With GGA-PBE, we obtain for CuPt-ordered Ga2AsSb [R3m] a theoretical density of 5.184 g/cm^3, a ⟨d_NN⟩ of 2.544 angstrom, an a-axis lattice constant of 4.238 angstrom, a cell length c of 20.77 angstrom and a mean distance d_avg of the 4 nearest atoms from the Ga site of 2.597 angstrom. Calculations on Tl2Y2S3O [Pm] with r²SCAN yield a theoretical density of 5.880 g/cm^3, a ⟨d_NN⟩ of 2.622 angstrom, an a-axis lattice constant of 6.705 angstrom, a unit-cell parameter b of 3.850 angstrom, a cell length c of 7.988 angstrom and a β (conventional cell) of 106.9 deg. With GGA-PBEsol, we obtain for PbSn9 [C2] (at 1 GPa) a theoretical density of 7.889 g/cm^3, a ⟨d_NN⟩ of 3.002 angstrom, a shortest Sn–X distance (X in the first shell) of 2.975 angstrom, a longest Sn bond length in the first coordination shell of 3.211 angstrom and a volume strain ε_V of -1.776 %. With r²SCAN, we obtain for Pb3C2Ge [Cm] a theoretical density of 8.764 g/cm^3, a ⟨d_NN⟩ of 2.383 angstrom, an a-axis lattice constant of 14.60 angstrom, a unit-cell parameter b of 3.952 angstrom, a cell length c of 9.788 angstrom and a β (conventional cell) of 105.5 deg. With GGA-PBEsol, we obtain for ZnRhP2 [R3m] a theoretical density of 5.200 g/cm^3, a ⟨d_NN⟩ of 2.261 angstrom, an a-axis lattice constant of 3.763 angstrom, a cell length c of 17.99 angstrom and a mean distance d_avg of the 4 nearest atoms from the Rh site of 2.244 angstrom. With GGA-PBEsol, we obtain for CsLuF4 [R-3m] a theoretical density of 6.229 g/cm^3, a cell length c of 23.07 angstrom and a mean distance d_avg of the 6 nearest atoms from the Cs site of 2.869 angstrom. Calculations on In3GaSb4 [P-43m] with GGA-PBEsol yield a theoretical density of 5.653 g/cm^3, a ⟨d_NN⟩ of 2.732 angstrom, an a-axis lattice constant of 6.421 angstrom and a mean distance d_avg of the 4 nearest atoms from the Sb site of 2.782 angstrom. Calculations on Li2CuSb [F-43m] with r²SCAN yield a theoretical density of 5.290 g/cm^3, a ⟨d_NN⟩ of 2.728 angstrom, an a-axis lattice constant of 6.300 angstrom and a mean distance d_avg of the 8 nearest atoms from the Cu site of 2.728 angstrom. With r2SCAN+D3(BJ), we obtain for arsenous iodide [R-3] (-1.6% uniaxial strain along [1-100]) a theoretical density of 4.962 g/cm^3 and an average transverse strain of 0.219 %. When unstrained AsI3 (hexagonal, R-3) is measured, the density is 4.73 g/cm³ (298 K). Calculations on ruthenium(IV) sulfide [Pnnm] with r2SCAN+D3(BJ) yield a theoretical density of 6.024 g/cm^3, a ⟨d_NN⟩ of 2.257 angstrom, an a-axis lattice constant of 4.541 angstrom, a unit-cell parameter b of 5.626 angstrom, a cell length c of 3.564 angstrom and a min. NN distance for Ru of 2.329 angstrom. In the lab, RuS2 (laurite, Pa-3) shows a density of 6.26 g/cm³ (298 K, X-ray cell volume). With GGA-PBEsol, we obtain for TiOsSb [P31m] a theoretical density of 11.18 g/cm^3, a ⟨d_NN⟩ of 2.548 angstrom, an a-axis lattice constant of 6.556 angstrom, a cell length c of 4.309 angstrom and a mean distance d_avg of the 9 nearest atoms from the Sb site of 2.804 angstrom. Calculations on PbGe2C [P3m1] with r2SCAN+rVV10 yield a theoretical density of 7.875 g/cm^3, a ⟨d_NN⟩ of 2.227 angstrom, an a-axis lattice constant of 3.225 angstrom, a cell length c of 8.532 angstrom and a mean radius of the first coordination shell around the lead site of 2.450 angstrom. With GGA-PBE, we obtain for Ge2CO6 [C2] a theoretical density of 4.008 g/cm^3, a ⟨d_NN⟩ of 1.565 angstrom, an a-axis lattice constant of 7.808 angstrom, a unit-cell parameter b of 5.018 angstrom, a cell length c of 5.357 angstrom and a β (conventional cell) of 90.07 deg. With GGA-PBE, we obtain for Sr2RuSnO6 [P4/mmm] (remark: not the ground state) a theoretical density of 6.169 g/cm^3, a ⟨d_NN⟩ of 2.171 angstrom, an a-axis lattice constant of 4.017 angstrom, a cell length c of 8.190 angstrom and a mean distance d_avg of the 12 nearest atoms from the Sr site of 2.859 angstrom. With GGA-PBE, we obtain for InB3Sb4 [Pmm2] a theoretical density of 6.000 g/cm^3, a ⟨d_NN⟩ of 2.375 angstrom, an a-axis lattice constant of 3.816 angstrom, a unit-cell parameter b of 8.141 angstrom, a cell length c of 5.651 angstrom and a mean distance d_avg of the 4 nearest atoms from the B site of 2.336 angstrom. With r2SCAN+D3(BJ), we obtain for MoSSe [P3m1] a theoretical density of 5.993 g/cm^3, a ⟨d_NN⟩ of 2.445 angstrom, an a-axis lattice constant of 3.234 angstrom and a cell length c of 25.32 angstrom. Measurements on MoSSe (P3m1) find a = 3.25 Å (film, 1 layer, 13 K, STM height profile).